In₅AlN₅As [P3m1] by PBEsol → calculated Eg 0.00 eV
YAlO₃ [Imma], under uniaxial strain of -3% in the [100] direction by PET-MAD-S 1.6 (machine-learned potential) → mean atomic volume 10.0 Å3/atom; vs observed: unstrained YAlO3 (P63/mmc): volume 12.34 Å³/atom (diffraction)